SevenNet-l3i5 (machine-learned potential) run on TlCuO2 in P63/mmc finished: average volume per atom = 15.9 Å³/atom
rVV10 run on fcc Ar in Fm-3m finished: average volume per atom = 34.3 Å³/atom
CHGNet 0.3.0 (machine-learned potential) run on anti-CdI2-type dititanium oxide, [1-100] axis strained uniaxially by -2% finished: average volume per atom = 12.5 Å³/atom
r2SCAN+D3(BJ) run on Sn2S3Se in P-1, No. 2 finished: average volume per atom = 24.1 Å³/atom
MACE-MPA-0 (machine-learned potential) run on LaScAl2O6 in Imm2, No. 44, (001) plane strained biaxially by +1.6% finished: average volume per atom = 10.8 Å³/atom
r2SCAN+D3(BJ) run on VS3 in P-1, No. 2 finished: average volume per atom = 17.6 Å³/atom
PET-OMat-S (machine-learned potential) run on Tl2NbBr4I2 in I4/mmm finished: average volume per atom = 36.5 Å³/atom
DFT (PBEsol) run on Hf2Co2Au in P4/mbm, No. 127 finished: average volume per atom = 15.4 Å³/atom
PET-OMAD-S+D3(BJ) (machine-learned potential) run on C2HCl5 in P2_1/c, No. 14 finished: average volume per atom = 19.3 Å³/atom
PET-OMat-S (machine-learned potential) run on Mn3N2 in I4/mmm, -1% biaxial strain in the (001) plane (remark: not the ground state) finished: average volume per atom = 9.6 Å³/atom
DFT (PBEsol) run on Mg3HfTi2Ni6 in Cmmm finished: average volume per atom = 14.2 Å³/atom
PET-OMat-S (machine-learned potential) run on PbSn4Se5 in I4/m, No. 87 finished: average volume per atom = 28.3 Å³/atom
DFT (PBEsol) run on BeHg4Se5 in I-4, -0.8% biaxial strain in the (100) plane finished: average volume per atom = 25.8 Å³/atom
DFT (PBEsol) run on CaCu5-type YCo5 finished: average volume per atom = 13.1 Å³/atom; vs expt.: volume = 14.02 Å³/atom (diffraction)
PET-OMAD-S (machine-learned potential) run on HfZrMo4O16 in Pm, No. 6, (001) plane strained biaxially by +1.6% finished: average volume per atom = 18.3 Å³/atom
r2SCAN+D3(BJ) run on C14H12N2O4 in P-1, No. 2, under 3 GPa pressure finished: average volume per atom = 7.8 Å³/atom; vs expt.: C14H12N2O4 (P-1) at ambient pressure: volume = 9.58 Å³/atom (150 K, diffraction)
HSE06+D3 run on C16H12O2 in P2_1/c, No. 14 finished: average volume per atom = 9.7 Å³/atom; vs expt.: volume = 9.80 Å³/atom (293 K, diffraction)
r2SCAN+rVV10 run on Si2H7NS in Cc, No. 9, (001) plane strained biaxially by -0.75% (remark: doubtful: the cells may differ in a second way, such as a distortion that only some of them made, so their differences needn't come from the stated change) finished: average volume per atom = 11.8 Å³/atom
DFT (r2SCAN) run on AgAuSnO2 in C2/c, No. 15 finished: average volume per atom = 16.9 Å³/atom
DFT (PBEsol) run on HfW4Si3C8 in P3m1 finished: average volume per atom = 12.1 Å³/atom
PET-OMat-S (machine-learned potential) run on LuSe2 in Pmmn finished: average volume per atom = 21.9 Å³/atom
SevenNet-l3i5 (machine-learned potential) run on CuMoSe4 in P1, No. 1, P1-ordered, unlike-pair fraction 50% finished: average volume per atom = 20.5 Å³/atom
DFT (PBEsol) run on hafnium germanate in P2_1/c, No. 14 finished: average volume per atom = 10.8 Å³/atom; vs expt.: HfGeO4 (I41/a): volume = 10.34 Å³/atom (diffraction)
rev-vdW-DF2 run on ZrSnS2Se2 in P3m1, No. 156, (0001) plane strained biaxially by +1.2% finished: average volume per atom = 24.6 Å³/atom
DFT (r2SCAN) run on Ca2V2Ni11Pd in I4/mmm, No. 139, under 6 GPa pressure finished: average volume per atom = 12.1 Å³/atom
PET-OMat-S (machine-learned potential) run on VMo5 in Cmmm finished: average volume per atom = 15.4 Å³/atom
hybrid DFT (HSE06) run on SrCd5 in F-43m, No. 216 finished: average volume per atom = 26.0 Å³/atom
r2SCAN+rVV10 run on Al2Sn2TeSe in P2/m finished: average volume per atom = 30.4 Å³/atom
DFT (r2SCAN) run on RuPtNi4Si6 in Pmm2, No. 25 finished: average volume per atom = 12.2 Å³/atom
DFT (r2SCAN) run on Mg3PN3 in P6_3/mmc, No. 194, under 4.5 GPa pressure finished: average volume per atom = 12.4 Å³/atom
r2SCAN+D3(BJ) run on C4TeS5 in Pc, No. 7, under 2 GPa pressure finished: average volume per atom = 18.2 Å³/atom
r2SCAN+D3(BJ) run on C2H3AgClN in P2_1/m, No. 11, under 0.5 GPa pressure finished: average volume per atom = 12.8 Å³/atom